Simulation summary

RbVF3 [Pm-3m] by HSE => heat of formation -3.14 eV per atom
Ti₂N₂O [I4/mmm] by vdW-DF3-opt1 => Hill shear modulus 40.82 GPa, aggregate Young's modulus Y (VRH) 113.8 GPa, C11 214.6 GPa, C12 189.8 GPa, C13 136.6 GPa
Hf₂TaAu [P4/mmm] by GGA-PBEsol => ρ(300 K) 27.6 micro-ohm cm
rock-salt CaO [Fm-3m], -1.6% biaxial strain in the (111) plane by HSE => calculated lowest direct band-gap energy E_dir 5.620 eV; vs lab value: unstrained CaO (Fm-3m): smallest direct gap = 7.08 eV (assigned to Γ though others put the least direct gap at X, at an unstated temperature)
Y₄Rh₄PbSi₃ [I4mm] by GGA-PBEsol => V/N 19.4 Å3/atom
Ag₁₀PtAu [Fmmm] by HSEsol => electronic density of states near the Fermi level (within about 0.4 eV) 0.228 states/eV per atom
B11 TiCu, biaxially strained by +2.4% in the (100) plane by optB88-vdW => electronic density of states near the Fermi level (within about 0.2 eV) 0.635 states/eV per atom, mean Fermi speed 3.846 10⁵ m/s, strain energy 7.930 meV atom⁻¹, average of the two in-plane principal stresses (tension taken as positive) 3.726 GPa
CsTlBa₂Br₆ [R3] by r²SCAN => frequency of the lowest Γ-point optical mode (negative values denote imaginary frequencies) 32.18 cm-1, average high-frequency dielectric constant 2.808, static refractive index n(0) averaged over directions 1.676, birefringence (ne − no) -0.023